Simulation summary

Measurements on Re2N (P63/mmc) find a = 2.83, c = 9.88 Å (synchrotron powder X-ray diffraction). When rhenium nitride (Re2N) (space group No. 194) is calculated with r²SCAN, the lattice constant a is 2.839 Å and the lattice constant c is 9.809 Å.

Experiment gives YSi2 (I41/amd) a = 4.04, c = 13.42 Å (alpha-ThSi2 type). When ThSi2-type yttrium disilicide (space group No. 141) is calculated with r²SCAN, the lattice constant a is 3.986 Å and the lattice constant c is 14.486 Å.

We ran r²SCAN+rVV10 on Mg and Ge co-doped wurtzite GaN (25% and 25% of cation sites, respectively) (zero stress, one Ga24Mg12Ge12N48 special quasirandom structure (SQS)) (remark: not checked against measurements) and found that its lattice constant a is 3.208 Å and its lattice constant c is 5.180 Å.

We ran LDA on zinc blende AlN with Nd on 8.33% of the cation sites (stress-free, one quasi-random Al44Nd4N48 cell) (remark: not checked against measurements) and found that its lattice constant a is 4.426 Å.

We ran PBEsol on AlN constrained to the flat-layered hexagonal structure with In (8.33% of total cations) segregated to every second cation layer along [0001] (fully relaxed Al44In4N48 supercell) (remark: not checked against measurements) and found that its lattice constant a is 3.334 Å and its lattice constant c is 4.242 Å.

Experimentally, SiP2 (Pa-3) has a = 5.691 Å (diffraction). We ran r²SCAN on pyrite-type silicon diphosphide (space group No. 205) and found that its lattice constant a is 5.726 Å.

We ran LDA on layered hexagonal (held flat) GaN with Ca on 4.17% of the cation sites and Ta on 2.08% of the cation sites (stress-free, one quasi-random Ga45Ca2TaN48 cell) (remark: not checked against measurements) and found that its lattice constant a is 3.315 Å and its lattice constant c is 4.645 Å.

When yttrium platinum silicide (YPt2Si) (space group No. 62) (a > b > c setting) is calculated with r²SCAN, the lattice constant a is 7.317 Å, the lattice constant b is 6.924 Å and the lattice constant c is 5.509 Å.